First-principles data

1. InNiY<sub>2</sub> (space group P4/mmm, #123): MACE-MPA-0 (machine-learned potential) ΔH<sub>f</sub> -0.44 eV/atom
2. ordered Mg<sub>0.5</sub>Zn<sub>0.5</sub>TlF<sub>3</sub> (space group P4/mmm, #123): r²SCAN ΔH<sub>f</sub> -2.71 eV/atom
3. Al<sub>2</sub>Ni<sub>4</sub>ScZr (space group P-6m2, #187): vdW-DF-C09 (remark: doubtful: it includes the strain energy of another functional's geometry) ΔH<sub>f</sub> -0.63 eV/atom
4. potassium gallium disulfide (space group Pna2<sub>1</sub>, #33): WC (remark: doubtful: it includes the strain energy of another functional's geometry) ΔH<sub>f</sub> -1.08 eV/atom
5. RbPdF6 (space group R-3m): r2SCAN+rVV10 ΔH<sub>f</sub> -1.80 eV/atom
6. Ru5Ni3 (space group P3m1): SevenNet-l3i5 (machine-learned potential) ΔH<sub>f</sub> 0.10 eV/atom
7. B<sub>4</sub>HfNb<sub>5</sub> (space group P4/m, #83): PET-OMat-S (machine-learned potential) ΔH<sub>f</sub> -0.58 eV/atom
8. Al<sub>2</sub>AuMg<sub>8</sub> (space group Immm, #71): BEEF-vdW ΔH<sub>f</sub> -0.09 eV/atom
9. Cr2B (space group I4/mcm): r²SCAN ΔH<sub>f</sub> -0.22 eV/atom
10. Pt<sub>3</sub>S<sub>2</sub>Se<sub>2</sub>Te<sub>2</sub> (space group C2/m, #12): PBEsol ΔH<sub>f</sub> -0.38 eV/atom
11. F<sub>2</sub>O<sub>6</sub>P<sub>2</sub>Zr (space group P-3m1, #164), nanosheet, 1-layer-thick film: r2SCAN+D3(BJ)-ATM ΔH<sub>f</sub> -2.93 eV/atom
12. Ga<sub>4</sub>Ir<sub>3</sub>Pt (space group P4/mmm, #123): r2SCAN+SOC (remark: doubtful: it includes the strain energy of another functional's geometry) ΔH<sub>f</sub> -0.42 eV/atom
13. BaCuBSe3 (space group C2/m): HSE06 (remark: doubtful: it includes the strain energy of another functional's geometry) ΔH<sub>f</sub> -0.87 eV/atom
14. HfS<sub>5</sub>TeZr<sub>2</sub> (space group P1, #1): rev-vdW-DF2 ΔH<sub>f</sub> -1.56 eV/atom
15. Hf<sub>2</sub>MoN<sub>2</sub>Ti (space group Amm2, #38): LDA (remark: doubtful: it includes the strain energy of another functional's geometry) ΔH<sub>f</sub> -1.32 eV/atom
16. Sr3ZnTaNbO9 (space group P3m1): PBEsol ΔH<sub>f</sub> -2.86 eV/atom
17. AsBiBr₄Sb₂Sr₈ (space group Pm, no. 6): MACE-MPA-0 (machine-learned potential) ΔH<sub>f</sub> -1.52 eV/atom
18. strontium monoaluminate (space group Ama2, #40): MACE-MPA-0 (machine-learned potential) ΔH<sub>f</sub> -3.20 eV/atom [measured: SrAl2O4 (P21): formation enthalpy -2325 kJ/mol, or -3.442 eV/atom (298 K, Barin's thermochemical tables)]
19. TaNbW2Mo4 (space group P2/m): PBEsol ΔH<sub>f</sub> -0.08 eV/atom
20. AgCl<sub>4</sub>Cs<sub>2</sub>Li (space group P4mm, #99): vdW-DF-cx (remark: doubtful: it includes the strain energy of another functional's geometry) ΔH<sub>f</sub> -1.84 eV/atom
21. Ce<sub>3</sub>Rh<sub>2</sub> (space group R-3, #148): HSE06 (remark: doubtful: it includes the strain energy of another functional's geometry) ΔH<sub>f</sub> -0.69 eV/atom
22. Fe<sub>5</sub>MnNi<sub>8</sub>Pt<sub>2</sub> (space group P1, #1): HSE06 (remark: doubtful: it includes the strain energy of another functional's geometry) ΔH<sub>f</sub> -0.23 eV/atom
23. Au<sub>4</sub>LaMgZn<sub>2</sub> (space group R-3m, #166): r2SCAN-L (remark: doubtful: it includes the strain energy of another functional's geometry) ΔH<sub>f</sub> -0.51 eV/atom
24. B<sub>2</sub>CHoRh<sub>2</sub> (space group I4/mmm, #139): r²SCAN (remark: not the ground state) ΔH<sub>f</sub> -0.70 eV/atom
25. Ca<sub>4</sub>FeO<sub>8</sub>Pt (space group Cmmm, #65): r²SCAN ΔH<sub>f</sub> -2.32 eV/atom
26. C<sub>2</sub>Hf<sub>4</sub>N<sub>3</sub>Nb (space group I4mm, #107): HSE06 (remark: doubtful: it includes the strain energy of another functional's geometry) ΔH<sub>f</sub> -1.43 eV/atom
27. C<sub>2</sub>F<sub>4</sub>Lu<sub>3</sub>Sc (space group Cm, #8): PBEsol ΔH<sub>f</sub> -2.43 eV/atom
28. tantalum digermanide (space group P6<sub>2</sub>22, #180): PBEsol ΔH<sub>f</sub> -0.33 eV/atom
29. Ba2Sr7 (space group P-3m1): MACE-MPA-0 (machine-learned potential) ΔH<sub>f</sub> 0.01 eV/atom
30. LaPdRhSi<sub>2</sub> (space group I-4m2, #119): r2SCAN+SOC (remark: doubtful: it includes the strain energy of another functional's geometry) ΔH<sub>f</sub> -0.99 eV/atom
31. Ge<sub>4</sub>Hf<sub>3</sub>Sb<sub>4</sub>Sc (space group I4mm, #107): PBEsol ΔH<sub>f</sub> -0.57 eV/atom
32. germanium ditelluride (space group I-42d, #122): PET-OMAD-S (machine-learned potential) ΔH<sub>f</sub> 0.05 eV/atom